Formula  Symmetry  Functional  Volume [A^3/atom]  lab value
CrCo$_{2}$Al  Fm-3m  DFT-PBEsol  11.3  -
LiCuTi$_{4}$S$_{8}$  F-43m  DFT-PBE  18.3  -
hexagonal trisodium antimonide  P6$_{3}$/mmc  PET-OMat-S (machine-learned potential)  29.9  volume 29.48 Å³/atom (diffraction)
Zn$_{2}$InGa$_{3}$Te$_{8}$  C2  DFT-PBEsol  30.4  -
Cu3AsS4  Pmn21  DFT-PBE  18.8  volume 18.46 Å³/atom (diffraction)
LaYO2I2  Imma  PBE+D3(BJ)  24.7  -
ZrMoP$_{2}$  P-6m2  DFT-PBEsol  15.9  -
W$_{2}$SSe$_{3}$  C2/m  PBE+D3(BJ)  19.3  -
C54-titanium disilicide  -  DFT-PBEsol  13.8  volume 14.14 Å³/atom (diffraction)
Sn$_{3}$SiGe$_{4}$  P-43m  DFT-PBEsol  26.6  -
beta-GaSe  P63/mmc  PBE+D3(BJ)  24.5  volume 24.24 Å³/atom (diffraction)
Ag3Pb  Fm-3m  DFT-PBE  20.8  -
MgCdS$_{2}$  R-3m  DFT-r2SCAN  19.0  -
V$_{2}$CrTa$_{3}$C$_{6}$  P-6  revPBE  11.1  -
HgZnSnS$_{4}$  I-4  DFT-PBEsol  23.8  -
karrooite (magnesium dititanate)  -  SevenNet-l3i5 (machine-learned potential)  11.7  volume 11.37 Å³/atom (diffraction)
Na2Be2O3  P21/c  DFT-r2SCAN  8.9  -
WSSe  Imm2  PBE+D3(BJ)  18.7  -
Ga$_{4}$SbAs$_{3}$  P-43m  PET-OMat-S (machine-learned potential)  25.4  -
CaCdS$_{2}$O$_{8}$  Amm2  DFT-PBEsol  12.4  -
NiAu$_{3}$  C2/m  DFT (LDA)  15.1  -
Y$_{3}$Ni$_{2}$PdAl$_{3}$  P-6  r2SCAN+rVV10  18.5  -
beta-tritin tetranitride  -  MACE-MPA-0 (machine-learned potential)  17.1  -
Ga3AlN2P2  Cm  DFT-PBEsol  15.2  -